Computed values

| Compound | Space group | Case | Functional | Remark | Result | lab value |
|---|---|---|---|---|---|---|
| Ti$_5$Cu$_8$Zn$_3$ | #221 | - | PBEsol | - | formation energy per atom -0.11 eV atom⁻¹ | - |
| W$_2$MoN$_5$ | #8 | - | r2SCAN | - | formation energy per atom -0.49 eV atom⁻¹ | - |
| La2O2Se | P-3m1 | - | r²SCAN+rVV10 | - | volume per atom 20.6 Å^3/atom | volume = 20.44 Å³/atom (diffraction) |
| Sr$_6$C | #12 | - | r2SCAN | - | formation energy per atom -0.04 eV atom⁻¹ | - |
| Y2Ge2VN5 | P-421m | no spin | r2SCAN | - | density ρ 5.03 g/cm^3; cohesive energy 5.41 eV atom⁻¹ | - |
| SrW$_5$Si$_3$ | #65 | - | r2SCAN | - | magnetic moment 0.00 Bohr magnetons per atom | - |
| Ti$_4$Mn$_4$N | #123 | - | r2SCAN | - | formation energy per atom -0.49 eV atom⁻¹ | - |
| MgF$_2$ | #60 | - | r2SCAN | - | formation energy per atom -3.83 eV atom⁻¹ | MgF2 (sellaite, P42/mnm): formation enthalpy = -1102 kJ/mol (298 K) |
| CoSnWO6 | P-31c | - | r²SCAN+U+rVV10 | - | calculated band-gap energy 2.48 eV | - |
| Sr3MgAs6O18I2 | P3 | - | r²SCAN+rVV10 | - | shear modulus 33 GPa; E-modulus 84 GPa | - |
| Tl$_2$RaGeTe$_4$ | #14 | - | r2SCAN | - | bulk modulus B 14 GPa | - |
| Pt$_2$IrO$_6$ | #58 | - | r2SCAN | the magnetic order is undecided | highest magnetic moment on any atom 0.36 μB; energy of the lowest non-ferromagnetic order relative to the ferromagnetic state -2 meV per magnetic atom | - |
| CsBaAs | #216 | - | HSE06 | - | calculated E$_g$ (direct) 1.63 eV | - |
| TiGa$_2$Sn$_2$ | #123 | - | r2SCAN | - | volume per atom 21.2 Å^3/atom | - |
| ZnIn2P2Te | Pmn21 | - | r²SCAN+rVV10 | - | magnetic moment 0.00 Bohr magnetons per atom | - |
| γ-CuBr | #216 | - | r2SCAN | - | volume per atom 22.6 Å^3/atom | volume = 23.09 Å³/atom (diffraction) |